Computed values

* RbTaOI3Br (#1): r2SCAN+D3(BJ) average volume per atom 32.4 Å3/atom
* MgGa2Se4 (#166): r2SCAN+rVV10 average volume per atom 24.0 Å3/atom
* Cd2Si2P3Bi (C2): MACE-MPA-0 (machine-learned potential) average volume per atom 24.4 Å3/atom
* SrCaPb2TeS3 (#6): r²SCAN average volume per atom 28.7 Å3/atom
* In4GaN4Sb (R3m): SevenNet-l3i5 (machine-learned potential) average volume per atom 18.2 Å3/atom
* InGa3P3Sb (R3m): r2SCAN+D4+SOC average volume per atom 23.4 Å3/atom
* CoNi3Al2 (#10): HSE06 (remark: doubtful) average volume per atom 11.7 Å3/atom
* SrAuCuSi2 (#119): PET-OMAD-S (machine-learned potential) average volume per atom 18.1 Å3/atom
* MgCd2HgS4 (#6), -2.4% uniaxial strain along [001]: r²SCAN average volume per atom 24.7 Å3/atom
* Mg3Zn3SnO8 (#12): PBEsol average volume per atom 10.5 Å3/atom
* KSnF3 (#11): r²SCAN average volume per atom 19.7 Å3/atom [observed: KSnF3 (P-1): volume 19.00 Å³/atom (293 K, diffraction)]
* CaSr3S4 (P4/mmm): PET-OMat-S (machine-learned potential) average volume per atom 26.8 Å3/atom
* HfPtSe3Te (#156), -0.75% biaxial strain in the (0001) plane: rVV10 average volume per atom 25.4 Å3/atom
* BaRh2O6 (#162): r²SCAN average volume per atom 14.7 Å3/atom
* MgZn2O3 (#139), at 6 GPa: r²SCAN average volume per atom 9.3 Å3/atom
* Sb2S3 (#31): HSE06+D3(BJ) average volume per atom 27.0 Å3/atom [observed: Sb2S3 (Pnma): volume 24.41 Å³/atom (diffraction)]
* BaSiF6 (#148): PET-MAD-S 1.6 (machine-learned potential) average volume per atom 13.5 Å3/atom [observed: BaSiF6 (R-3m): volume 13.08 Å³/atom (diffraction)]
* Ba3Sr3S2Se4 (#8): MACE-MPA-0+D3(BJ) (machine-learned potential) average volume per atom 32.1 Å3/atom
* Ag2HgGeS2Te2 (#42): r²SCAN average volume per atom 27.7 Å3/atom
* In4AsPBi2 (#82): LAK average volume per atom 34.4 Å3/atom
* SrCuAs (#187): PET-OMat-S (machine-learned potential) average volume per atom 22.9 Å3/atom
* Mg5ZnO6 (P-3m1): rigid-ion Morse (force field) average volume per atom 9.4 Å3/atom
* Zr3MoW2Si3 (#38): optPBE-vdW average volume per atom 17.1 Å3/atom
* Pt2InF8 (C2/m), +3% biaxial strain in the (010) plane: PET-OMat-S (machine-learned potential) average volume per atom 17.2 Å3/atom